r2SCAN gives Zr<sub>3</sub>Sb (space group I-4) an elastic shear modulus of 52 GPa and an elastic modulus (E) of 135 GPa.
r2SCAN gives Fe<sub>4</sub>Zn<sub>5</sub> (space group I4/mmm) an elastic shear modulus of 50 GPa and an elastic modulus (E) of 132 GPa.
r2SCAN+rVV10 predicts that AcVO<sub>4</sub> (space group P2<sub>1</sub>/c) has an elastic shear modulus of 43 GPa and an elastic modulus (E) of 112 GPa.
r2SCAN predicts that Nb2Ru3Cd (space group P4/mmm) has an elastic shear modulus of 91 GPa and an elastic modulus (E) of 235 GPa.
r2SCAN gives Ti2CN (space group R-3m) an elastic shear modulus of 208 GPa and an elastic modulus (E) of 501 GPa. When Ti2CN (alloy, Fm-3m) is measured, the Young's modulus is 430 GPa (sound velocity).
r2SCAN+rVV10 predicts that As<sub>2</sub>Te<sub>2</sub>Se (space group R-3m) has an elastic shear modulus of 23 GPa and an elastic modulus (E) of 57 GPa.
r2SCAN gives Y<sub>3</sub>Au<sub>7</sub>Si<sub>4</sub> (space group Immm) an elastic shear modulus of 52 GPa and an elastic modulus (E) of 137 GPa.
r2SCAN predicts that RbNaMg<sub>3</sub>O<sub>4</sub> (space group Cm) has an elastic shear modulus of 44 GPa and an elastic modulus (E) of 113 GPa.
r2SCAN predicts that RuTaO4 (space group I41md) has an elastic shear modulus of 100 GPa and an elastic modulus (E) of 264 GPa.
r2SCAN+rVV10 predicts that Li<sub>2</sub>CdSnSe<sub>4</sub> (space group Pmn2<sub>1</sub>) has an elastic shear modulus of 13 GPa and an elastic modulus (E) of 35 GPa.
r2SCAN predicts that Al<sub>8</sub>Si (space group I4/mmm) has an elastic shear modulus of 37 GPa and an elastic modulus (E) of 99 GPa.
r2SCAN predicts that tungsten aluminum boride MAB phase has an elastic shear modulus of 160 GPa and an elastic modulus (E) of 395 GPa.
r2SCAN+rVV10 gives Ra<sub>5</sub>MoN<sub>5</sub> (space group C2/m) an elastic shear modulus of 15 GPa and an elastic modulus (E) of 39 GPa.
r2SCAN predicts that TaSiAs (space group P4/nmm) has an elastic shear modulus of 109 GPa and an elastic modulus (E) of 269 GPa.
r2SCAN+U+rVV10 gives YMoO<sub>3</sub> (space group Pnma) an elastic shear modulus of 73 GPa and an elastic modulus (E) of 194 GPa.
r2SCAN predicts that YbSn3 (space group Pm-3m) has an elastic shear modulus of 27 GPa and an elastic modulus (E) of 70 GPa.